According to TM, MoTlOF2 [P4/mmm] (P4/mmm order) has a net moment of 0.15 μB/atom.
At the PBEsol+SOC level, AcFeO6I [P312] shows a net moment of 0.00 μB/atom.
When unstrained Mn2CoGe (F-43m) is measured, the saturation moment per atom is 0.7475 μB (polycrystal, 5 K, SQUID). According to DFT (LDA), Mn2CoGe [P4/mmm] (+3% biaxial strain in the (001) plane, other dimensions held) has a net moment of 1.56 μB/atom.
At the DFT (PBEsol) level, Ca2FePbO6 [I4/m] (remark: not the ground state) shows a net moment of 0.26 μB/atom.
At the DD-r²SCANH level, KFeF6 [R-3] (on the lattice of KOsF6) shows a net moment of 0.38 μB/atom.
At the DFT (LDA) level, FeBiO4 [I41/a] (at 6 GPa) shows a net moment of 0.50 μB/atom.
According to DFT (r2SCAN), MnAg3 [I4/mmm] (remark: not the ground state) has a net moment of 1.14 μB/atom.
At the hybrid DFT (HSE06) level, RbNaMnH6 [F-43m] (on the lattice of KNaMnH6) shows a net moment of 0.33 μB/atom.
According to GAM, Co2Cu4Al [C2/m] has a net moment of 0.40 μB/atom.
At the hybrid DFT (HSE06) level, Gd4BiSbN4 [P4/mmm] (on the lattice of Gd4BiSbO4) shows a net moment of 2.47 μB/atom.
According to WC, MnZn [P4/mmm] (spins parallel) has a net moment of 1.38 μB/atom.
At the DFT (LDA) level, Ag3Mn3VTe8 [R-3m] shows a net moment of 0.81 μB/atom.
According to AM05, MnFe6Al5 [Cmmm] has a net moment of 0.36 μB/atom.
According to DFT (PBEsol), Hf2Mn3Co [R-3m] has a net moment of 0.25 μB/atom.
According to DFT (r2SCAN), Ta3TiO8 [I-42m] has a net moment of 0.25 μB/atom.
At the DFT (LDA) level, rock-salt NpAs shows a net moment of 1.85 μB/atom.
At the DFT (LDA) level, β-O [R-3m] (at 0.5 GPa) shows a net moment of 1.00 μB/atom.
According to DFT (r2SCAN), NaVCoP2 [I-4m2] has a net moment of 0.38 μB/atom.
According to SCAN+rVV10, Nb3VSe8 [P-6m2] (remark: doubtful: a missing or small moment may come from starting with too little spin, or none) has a net moment of 0.08 μB/atom.
At the DFT (PBEsol) level, Sc3FeO6 [Cmc21] (remark: not the ground state) shows a net moment of 0.50 μB/atom.
At the PBEsol+SOC level, VCuCd2 [P4/mmm] (on the lattice of VCuGa2) shows a net moment of 0.25 μB/atom.
At the DFT (PBEsol) level, Fe5Ni6Ge [Immm] shows a net moment of 1.29 μB/atom.
At the AM05 level, La2Mn2CGa2 [C2/m] shows a net moment of 0.42 μB/atom.
According to WC, CsTlRuF6 [F-43m] has a net moment of 0.22 μB/atom.